First-principles data

Sr-åkermanite (Sr2MgSi2O7) (P-42_1m)
functional: r²SCAN
formation energy: -3.25 eV per atom
experiment: formation enthalpy = -921.74 kcal/mol, or -3.3309 eV/atom (298 K)

alpha-MnAs (P63/mmc), on the r2SCAN structure
functional: RPA
remark: from α-Mn and grey As
formation energy: -0.38 eV per atom
experiment: formation enthalpy = -13.7 kcal/mol (298 K)

LiCaAlF6 (P-31c)
functional: MS2
formation energy: -3.58 eV per atom

Fe3Si (Fm-3m)
functional: HSE
formation energy: -0.12 eV per atom
experiment: formation enthalpy = -93.8 kJ/mol (298 K)

RuGa2 (Fddd)
functional: GGA-PBEsol
formation energy: -0.44 eV per atom
experiment: formation enthalpy = -123 kJ/mol (give or take 0.017, by direct synthesis calorimetry)

CsCl-type YMg
functional: r²SCAN
formation energy: -0.12 eV per atom
experiment: formation enthalpy = -25.3 kJ/mol (by calorimetry)

SbF3 (Ama2)
functional: HSE
formation energy: -2.37 eV per atom
experiment: formation enthalpy = -915.5 kJ/mol (orthorhombic, 298 K)

B11 TiAu (P4/nmm)
functional: r²SCAN
formation energy: -0.47 eV per atom

zinc-blende AlAs (F-43m)
functional: GGA-PBEsol
formation energy: -0.44 eV per atom
experiment: formation enthalpy = -27.8 kcal/mol (298 K)

wurtz-stannite Cu2CdSiS4
functional: r²SCAN
formation energy: -0.65 eV per atom

RbCuZrS3 (Cmcm)
functional: r²SCAN+rVV10
formation energy: -1.51 eV per atom

PrFe4P12 (Im-3)
functional: vdW-DF3-opt2
formation energy: -0.68 eV per atom